orthorhombic Rh2Sn (#62), +1% axial strain in the [010] direction / PET-OMat-S (machine-learned potential) / volume: 16.2 Å³ per atom; vs experiment: unstrained Rh2Sn (Pnma): volume = 15.94 Å³/atom (diffraction)
orthorhombic ordered PdGe0.5Si0.5 (#31), biaxially strained by -1% in the (010) plane / DFT-PBEsol / volume: 15.0 Å³ per atom
In2BAlSb4 (P-4m2) / DFT-PBE / E_form: 0.16 eV atom⁻¹
monoclinic GeO8SiSn2 (#5) / DFT-PBEsol / lattice parameter a: 7.040 Å / lattice parameter b: 7.028 Å / lattice parameter c: 7.669 Å / theoretical density: 4.081 g cm⁻³ / mean NN distance: 1.741 Å / interaxial angle β in the conventional cell: 90.37 degrees